First-principles data

Calculations on CdSnO3 (cadmium tin oxide) (#155) with SevenNet-l3i5 (machine-learned potential) yield an elastic stiffness constant C44 of 42.74 GPa, a VRH Poisson's ratio of 0.360, a longitudinal sound speed in the polycrystalline material of 5.336 km s⁻¹, a polycrystalline transverse sound velocity of 2.494 km s⁻¹ and a Debye temperature ΘD from the average sound velocity of 350.8 K. In experiments on CdSnO3 (perovskite structure, Pnma), the longitudinal speed of sound is 6.33 km/s (polycrystal) and the transverse speed of sound is 3.38 km/s (polycrystal).

Calculations on TiMoWO9 (titanium molybdenum tungsten oxide) (#99) with r²SCAN yield a formation energy from the elements of -2.0 eV atom⁻¹.

Calculations on Mg6FeS6O2 (I4/mmm) with TM yield a total magnetic moment per atom of 0.1 μB per atom.

Calculations on C8H6BrN3O2 (P-1) (at 1 GPa) with rVV10 yield a volume per atom of 10 A^3/atom. When C8H6BrN3O2 (P-1) at ambient pressure is measured, the volume is 11.27 Å³/atom (298 K, diffraction).

Calculations on Al3BN6Sc2 (#146) with RPA@r2SCAN (remark: doubtful: it includes the strain energy of another functional's geometry) yield a formation energy from the elements of -1.4 eV atom⁻¹.

Calculations on AgNaZn3O4 (silver sodium zinc oxide) (#8) with r²SCAN yield a calculated density of 5.632 g/cm^3, an average nearest-neighbor distance ⟨dNN⟩ of 2.015 Å, a unit cell dimension a of 11.28 Å, a lattice constant b of 3.364 Å, a unit-cell parameter c of 8.063 Å and a cell angle beta (conventional cell) of 131.1 °.

With HSE, we obtain for Al4As3B2N2P (#1) (at a pressure of 5 GPa) a calculated smallest valence-to-conduction band gap at the same k-point of 0.852 eV and a median energy of optical excitations of 6.161 eV.

Calculations on BrCl5Cs2Mn (#107) (up-up-down magnetic order) with HSE yield a total magnetic moment per atom of 0.1 μB per atom.

With r²SCAN, we obtain for the Hf-Ti-In compound Hf3Ti2In3 (#71) a density of states within about 0.2 eV of the Fermi energy of 0.738 states/eV per atom, a Hill shear modulus of 51.70 GPa, a polycrystalline Young's modulus (Hill) of 134.2 GPa, a VRH Poisson's ratio of 0.298, a longitudinal sound speed in the polycrystalline material of 4.256 km s⁻¹ and a polycrystalline transverse sound velocity of 2.282 km s⁻¹.

With r2SCAN+rVV10, we obtain for Br8C5F4N2O (#15) a formation energy from the elements of 0.0 eV atom⁻¹.

With DFT-LDA, we obtain for AgLi2IrH6 (P-3m1) (+1% biaxial strain in the (0001) plane) a calculated smallest valence-to-conduction band gap at the same k-point of 2.516 eV.

With GGA-PBEsol, we obtain for Gd2AgPtAl8Ge4 (C2/m) a calculated density of 5.980 g/cm^3, an average nearest-neighbor distance ⟨dNN⟩ of 2.589 Å, a unit cell dimension a of 20.80 Å, a lattice constant b of 4.175 Å, a unit-cell parameter c of 7.239 Å and a cell angle beta (conventional cell) of 96.76 °.

Calculations on NaLi2LaP2 (P-3m1) with vdW-DF2 yield a hole eff. mass (directional harmonic avg.) of 0.525 mₑ.

Calculations on ordered Nb0.75Ta0.25O2 (#47) with MACE-MPA-0 (machine-learned potential) yield a volume per atom of 12 A^3/atom.

Calculations on Ni2CuIn4 (R-3m) with MACE-MPA-0 (machine-learned potential) yield a min. optical phonon freq. at Γ (imag. as negative) of 66.03 1/cm.

Calculations on the Pd-Cu compound Pd7Cu2 (#12) with r²SCAN yield a unit cell dimension a of 11.58 Å, a lattice constant b of 3.841 Å, a unit-cell parameter c of 6.065 Å, a calculated density of 11.31 g/cm^3, an average nearest-neighbor distance ⟨dNN⟩ of 2.658 Å and a cell angle beta (conventional cell) of 108.4 °.

Calculations on the Ta-Fe-Ni compound TaFeNi2 (#123) with HSE (remark: doubtful: it includes the strain energy of another functional's geometry) yield a formation energy from the elements of 0.0 eV atom⁻¹.

Calculations on the Sc-Co-Cu compound Sc4CoCu3 (#123) (biaxially strained by -3.6% in the (001) plane) with MACE-MPA-0 (machine-learned potential) yield an E(ε) − E(0) of 20.16 meV atom⁻¹ and a direction-averaged in-plane stress σip (positive for tension) of -5.289 GPa.

Calculations on Ba2Pd3O5 (Cmmm) with GGA-PBEsol yield a formation energy from the elements of -1.4 eV atom⁻¹.

Calculations on C5H5ClIN (#11) (-2.25% uniaxial strain parallel to [001]) with HSE06+D3 (remark: doubtful) yield an average electron effective mass of 2.83 mₑ.

Calculations on a sheet of Sn3TeSeS4 with DFT-LDA (remark: doubtful) yield a hole eff. mass (directional harmonic avg.) of 0.475 mₑ.

With r²SCAN, we obtain for CuCN2 (R-3m) a density of states within about 0.2 eV of the Fermi energy of 0.483 states/eV per atom and a Fermi-surface average of vF of 3.927 10⁵ m/s.

Calculations on Ba2La2O5 (P21/c) (+1.5% biaxial strain in the (001) plane, other dimensions held) with GGA-PBEsol yield a calculated smallest valence-to-conduction band gap at the same k-point of 3.739 eV.

With r²SCAN, we obtain for B2GeMgN4 (#121) (remark: doubtful) a hole eff. mass (directional harmonic avg.) of 0.684 mₑ.

Calculations on C14H14N4O6 (#2) (at a pressure of 3 GPa) with PET-OMat-S+D3(BJ) (machine-learned potential) (remark: without LO-TO splitting) yield a highest optical phonon frequency at Γ of 3357 1/cm.

Calculations on In2Ir2MgNiZr3 (#38) with HSE yield a density of states within about 0.2 eV of the Fermi energy of 0.457 states/eV per atom.

Calculations on Pd2Ni3B2 (palladium nickel boride) (#12) with PET-OMat-S (machine-learned potential) yield a volume per atom of 11 A^3/atom.

With GGA-PBEsol, we obtain for HfZr5GaSb2 (hafnium zirconium gallium antimonide) (#38) ((001) in-plane biaxial strain of -3%, no out-of-plane cell relaxation) a calculated band gap Eg of 0.0 eV.

Calculations on BeCaHN (#156) with r2SCAN+SOC yield an average electron effective mass of 0.62 mₑ.

With PET-OMat-S (machine-learned potential), we obtain for CsRbPtH4 (cesium rubidium platinum hydride) (#119) a formation energy from the elements of -0.4 eV atom⁻¹.

With TASK, we obtain for chalcopyrite GeP2Zn (biaxially strained by -1.5% in the (110) plane) a calculated smallest valence-to-conduction band gap at the same k-point of 1.897 eV. As measured, unstrained GeP2Zn (chalcopyrite, I-42d) has a smallest direct gap of 2.37 eV (300 K, A transition, pseudodirect material).

Calculations on HfNbCoSi2 (hafnium niobium cobalt silicide) (#12) (biaxially strained by +3% in the (010) plane) with PET-OMat-S (machine-learned potential) yield a volume per atom of 15 A^3/atom.